Q: What does r²SCAN give for Ru$_2$TiO$_6$ (space group #139)?
A: The magnetic moment is 0.0 μB/atom.

Q: What does r²SCAN give for IrGaScFeO$_6$ (space group #157)?
A: The volume is 11 Å³/atom.

Task: estimate the r²SCAN result for Cr$_3$Sc$_2$O$_{12}$ (space group #147) (remark: the magnetic order is undecided).
Answer: magnetic moment 0.0 μB/atom

Task: estimate the r²SCAN+rVV10 result for Au$_2$SrBaAs$_2$ (space group #51).
Answer: magnetic moment 0.0 μB/atom

Task: estimate the r²SCAN result for TaInO$_2$ (space group #25).
Answer: density 7.86 g/cm³, energy above competing phases 57 meV/atom, cohesive energy 6.12 eV/atom and states at Fermi level 0.16 per eV per atom

Q: What does r²SCAN+rVV10 give for In$_{23}$C$_{40}$F$_{37}$ (space group #2)?
A: The magnetic moment is 0.0 μB/atom.

As measured, MnN (θ, tetragonally distorted rocksalt, I4/mmm) has an ordered moment of 3.3 μB (for Mn, 298 K, neutron powder diffraction).
Task: estimate the r²SCAN result for MnN (space group #216).
Answer: largest atomic moment 2.84 μB, magnetisation 0.00 T, size of the spin polarisation at Fermi level 0.00 % and lead of parallel spins over the best other order -151.4 meV per magnetic atom

Task: estimate the r²SCAN result for AgMgCa$_4$Si$_2$ (space group #140).
Answer: magnetic moment 0.0 μB/atom

Q: What does r²SCAN+rVV10 give for AlInSe$_2$S (space group #156)?
A: The formation energy is -0.9 eV/atom.

Task: estimate the r²SCAN result for Al$_{15}$NiCo$_{19}$ (space group #79).
Answer: volume 11 Å³/atom

Task: estimate the r²SCAN+rVV10 result for TaCuF$_8$ (space group #2) (non-spin-polarized).
Answer: density 5.03 g/cm³ and cohesive energy 4.63 eV/atom

Q: What does r²SCAN+D4 give for the (001) surface of chalcopyrite ZnGeSb$_2$ (remark: may be polar)?
A: The surface energy is 0.7 J/m2.

When ZnAl2Se4 (I-4) is measured, the band gap is 3.52 eV (at 13 K, by optical spectroscopy, on a single crystal).
Q: What does DD-r²SCANH with spin-orbit coupling give for ZnAl2Se4 (space group P-42c)?
A: The computed band gap is 4.0 eV.

Task: estimate the HSE result for Bi$_3$Mg$_6$As (space group #206).
Answer: computed band gap 1.1 eV

Q: What does r²SCAN give for W$_6$YCa$_3$Si$_8$ (space group #1)?
A: The magnetic moment is 0.0 μB/atom.

Q: What does r²SCAN give for CrBaS$_3$ (space group #19)?
A: The density is 3.48 g/cm³, the energy above competing phases is 143 meV/atom and the cohesive energy is 4.26 eV/atom.

When SiS2 (I-42d) is measured, the volume is 21.34 Å³/atom (diffraction).
Task: estimate the r²SCAN+rVV10 result for tetragonal SiS$_2$.
Answer: volume 22 Å³/atom

Q: What does r²SCAN give for the (11$\bar{2}$0) surface of MnW$_6$Nb$_2$ (space group #164)?
A: The work function is 4.7 eV.

Task: estimate the r²SCAN+rVV10 result for Sc2TaS5 (space group P-1).
Answer: density 4.32 g/cm³, energy above competing phases 85 meV/atom, cohesive energy 5.77 eV/atom and states at Fermi level 0.26 per eV per atom

Task: estimate the r²SCAN result for Fe2Ni2Ir (space group Pmma).
Answer: volume 12 Å³/atom

Measurements on BrF3 (Cmc21) find a volume of 16.07 Å³/atom (diffraction).
Task: estimate the r²SCAN+rVV10 result for BrF$_3$ (space group #36).
Answer: volume 15 Å³/atom

Measurements on BN (F-43m) find a density of 3.49 g/cm³ (zincblende, ceramic, sintered compact) and a cohesive energy of 6.5 eV per atom (cubic, corrected for zero-point energy).
Q: What does r²SCAN give for cubic BN?
A: The density is 3.50 g/cm³, the energy above competing phases is 59 meV/atom and the cohesive energy is 6.81 eV/atom.

Q: What does r²SCAN give for the (112) surface of K$_{14}$Se$_3$P$_4$O$_{16}$ (space group #1) (remark: perhaps lowered by a distortion)?
A: The surface energy is 0.3 J/m2.

Q: What does r²SCAN+rVV10 give for AlBSF4 (space group P-1)?
A: The magnetic moment is 0.0 μB/atom.